First-principles data

Pd2In3 (P-3m1) by r2SCAN -> formation enthalpy -0.56 eV/atom [experimental value: formation enthalpy = -285 kJ/mol (300 K, high-temperature direct drop calorimetry)]
ZnTi(BO3)2 (P21/c), Pr on Zn's site, in the growth that favours it most by r2SCAN with HSE06 band edges (remark: further charges may be stable) -> formation energy (EF = Eg/2) 0.17 eV
clinopyroxene CaZnGe₂O₆ (C2/c, No. 15), substitutional vanadium on the Zn site, in the growth environment that most promotes this defect by r2SCAN with HSE06 band edges (remark: further charges may be stable) -> formation energy (EF = Eg/2) -0.48 eV
BaCo₀.₂₅Mg₀.₇₅F₄ (Cmc2₁, No. 36), random solid solution by r2SCAN+U -> mixing energy per atom (ΔE_mix) 0.5 meV atom⁻¹, regular solution parameter Ω 0.016 eV per shared site, density ρ 4.67 g/cc, (V − V_Vegard)/V_Vegard 0.0 %
Ti2Al0.25Sn0.75C (P63/mmc), random alloy by r2SCAN -> volume per atom 14.6 Å³/atom
SnI₂ (tin iodide) (C2/m, No. 12), (201)-oriented surface, I-terminated, with I and Sn beneath, from the bulk band edges by r2SCAN+rVV10 -> ionization potential 5.71 eV [experimental value: SnI2 (C2/m): ionisation energy = 5.64 eV (film, UPS)]
Heusler ScPd₂In(100) surface, terminated by half a plane of Pd, with ScIn beneath by r2SCAN -> WF 4.28 eV
La3BO3N2 (Pnma), N on B's site by r2SCAN with HSE06 band edges (remark: further charges may be stable) -> (+2/0) level relative to the valence band maximum 1.08 eV, (+2/0) level's depth below the conduction band minimum 1.07 eV
Mg2TeSe (P3m1), Al on Mg's site, site 1b at 1/3 2/3 0.46, in the growth that favours it most by r2SCAN+rVV10 with HSE06 band edges -> formation energy (EF = Eg/2) -0.23 eV
Pb2As3O6Cl (Pnma) by r2SCAN+rVV10 -> depth of the monolayer conduction band minimum below the vacuum level 2.37 eV, monolayer thickness t (top to bottom atomic plane) 7.98 angstrom, stacking period per layer in the parent crystal 9.68 angstrom, shortest interatomic distance between layers 3.27 angstrom
YRu4Sn6 (I-42m), neutral Y vacancy, Y-rich by r2SCAN -> ΔEf without atomic relaxation 4.54 eV, total moment difference (final − initial) 0.0 μ_B
Ba3ZnNb2O9 (P-3m1), W on Nb's site by HSE06 (remark: further charges may be stable) -> (+1/0) level relative to the valence band maximum 3.74 eV, (+1/0) level's depth below the conduction band minimum 0.61 eV